Benchmark for K4Hf3Se14 (C2/c)

Band gap
- calculated, hybrid DFT (HSE06): 2.30 eV
- calculated, r2SCAN+rVV10: 1.75 eV
- expt.: 2.02 eV (optical)